DFT results

| formula | symmetry | case | method | Eem(Mn²⁺) [eV] |
|---|---|---|---|---|
| Mg2BN2Br | C2/c | - | a hybrid's calculation of manganese's light (HSE06 ΔSCF on r²SCAN+U's structure, scaled to measurement) | 1.983 |
| orthorhombic Ca5Zr3F22 | No. 18 | - | a hybrid's calculation of manganese's light (HSE06 ΔSCF on r²SCAN+U's structure, scaled to measurement) | 2.569 |
| orthorhombic ZnBe2S3 | No. 43 | - | a hybrid's calculation of manganese's light (HSE06 ΔSCF on r²SCAN+U's structure, scaled to measurement) | 2.01 |
| monoclinic Ca2Sn3O8 | No. 12 | - | a hybrid's calculation of manganese's light (HSE06 ΔSCF on r²SCAN+U's structure, scaled to measurement) | 2.031 |
| MgGa2SiN4 | Pmn21 | - | a hybrid's calculation of manganese's light (HSE06 ΔSCF on r²SCAN+U's structure, scaled to measurement) | 2.108 |
| monoclinic NaCaAlSi2O7 | No. 4 | - | a hybrid's calculation of manganese's light (HSE06 ΔSCF on r²SCAN+U's structure, scaled to measurement) | 2.061 |
| tetragonal Mg2TeS | No. 122 | ion: Mn2+, site: Mg | a hybrid's calculation of manganese's light (HSE06 ΔSCF on r²SCAN+U's structure, scaled to measurement) | 2.144 |
| orthorhombic KCaCl3 | No. 63 | - | a hybrid's calculation of manganese's light (HSE06 ΔSCF on r²SCAN+U's structure, scaled to measurement) | 2.13 |
| orthorhombic Mg2CdSeS2 | No. 36 | - | a hybrid's calculation of manganese's light (HSE06 ΔSCF on r²SCAN+U's structure, scaled to measurement) | 2.222 |
| scheelite SrWO4 | No. 88 | - | a hybrid's calculation of manganese's light (HSE06 ΔSCF on r²SCAN+U's structure, scaled to measurement) | 2.29 |
| monoclinic Mg2PN3 | No. 9 | - | a hybrid's calculation of manganese's light (HSE06 ΔSCF on r²SCAN+U's structure, scaled to measurement) | 1.742 |
| CaSnSiO5 | C2/c | - | a hybrid's calculation of manganese's light (HSE06 ΔSCF on r²SCAN+U's structure, scaled to measurement) | 2.068 |
| Ca2AlTiSi2O9F | P1 | - | a hybrid's calculation of manganese's light (HSE06 ΔSCF on r²SCAN+U's structure, scaled to measurement) | 2.026 |
| double perovskite Ba2CaWO6 | No. 225 | - | a hybrid's calculation of manganese's light (HSE06 ΔSCF on r²SCAN+U's structure, scaled to measurement) | 2.012 |
| x-Ca2SiO4 | - | - | a hybrid's calculation of manganese's light (HSE06 ΔSCF on r²SCAN+U's structure, scaled to measurement) | 2.065 |
| orthorhombic K2ZnAlF7 | No. 74 | - | a hybrid's calculation of manganese's light (HSE06 ΔSCF on r²SCAN+U's structure, scaled to measurement) | 2.293 |